trigonal Al5 C4 N5 Si4 (P3m1) by r2SCAN+rVV10 → formation enthalpy -1.04 eV per atom
tetragonal Ag9 Ru10 Sc10 Si1 Zr5 (I4) by r2SCAN → modulus of elasticity in shear 56 GPa, E-modulus 146 GPa
orthorhombic C2 Cs1 O4 Rb1(101) surface (Pnma) by r2SCAN+rVV10 → E_surf 0.31 J/m²
tetragonal B1 Li1 Mg1 N2 (I-4m2) by a hybrid's calculation of manganese's light (HSE06 ΔSCF on r2SCAN+U's structure, scaled to measurement) → luminescence energy of divalent manganese 2.02 eV
orthorhombic C1 Nb3 Si1 (Cmcm) by r2SCAN → modulus of elasticity in shear 124 GPa, E-modulus 316 GPa
tetragonal Ga4 K1 Rh6 Te2 (P4/mmm) by r2SCAN+rVV10 (remark: the magnetic order is undecided) → maximum local moment m_max 0.08 μB, magnetisation μ0M 0.02 T, absolute spin polarisation at the Fermi level 39 %, energy by which FM order is favored over the best competing order 0.0 meV per magnetic atom
monoclinic Ba2 Ga3 Se6 Te2 Tl1 (P2/m) by r2SCAN → modulus of elasticity in shear 14 GPa, E-modulus 36 GPa
hexagonal Ag1 Ni2 Sb1 Te2 (P63/mmc) by r2SCAN → V/N 20.3 Å^3/atom
tetragonal Cs2 I1 (P42/mnm) by r2SCAN → mass per unit volume 2.70 g/cm^3, ΔE vs. competing phases 67 meV/atom, E_coh per atom 1.99 eV per atom, density of states at the Fermi energy 0.42 per eV per atom
tetragonal Cr1 O6 Zn3 (P-421m) by r2SCAN+rVV10 → formation enthalpy -1.66 eV per atom
hexagonal In1 N35 Si14 Ta8 W6 (P-6) by PBEsol → Wulff area ratio A_{hkl}/A_total for the dominant form 97 %, Wulff shape flatness 48.94, equilibrium crystal shape (ECS) elongation 1, degree of sphericity of the equilibrium crystal habit 0.17
hexagonal Hf9 N16 Si8 (P63/mcm) by r2SCAN → compression modulus 176 GPa